DFT results

* delta-strontium metasilicate: HSE06 calculated energy band gap 6.19 eV
* AlTa3O9 in P-6c2: an optimally tuned hybrid with spin-orbit coupling calculated energy band gap 7.27 eV
* Ca4K2Si8O21 in P-1: HSE06 calculated energy band gap 6.39 eV
* diphosphorus triselenide in C2/m: G0W0 with spin-orbit coupling calculated energy band gap 0.53 eV
* Nb7TiLa4Li8O28 in Cm: r2SCAN calculated energy band gap 0.00 eV
* ordered Hg0.125Cd0.875Te in F-43m: r²SCAN+rVV10 calculated energy band gap 0.86 eV
* K2GeO6H6 in R-3: HSE06 calculated energy band gap 6.35 eV
* strontium thioaluminate in Cccm: HSE06 calculated energy band gap 5.00 eV
* Ga2GeBi2 in C2/m: r²SCAN+rVV10 calculated energy band gap 0.00 eV
* Sr3Rb2I8 in R-3m: HSE06 calculated energy band gap 4.99 eV
* Al5As2PSe3 in Pmm2: HSE06 calculated energy band gap 1.95 eV
* Sc4Ba3O9 in R-3m: HSE06 calculated energy band gap 4.98 eV
* V4Al2O9 in P-3c1: HSE06 calculated energy band gap 2.38 eV
* IrTiSi in Pnma: r2SCAN calculated energy band gap 0.00 eV
* InTaS2 in P-6m2: r2SCAN calculated energy band gap 0.00 eV
* silver indium ditelluride in I-42d: G0W0 with spin-orbit coupling calculated energy band gap 0.81 eV [experiment: band gap = 0.96 eV]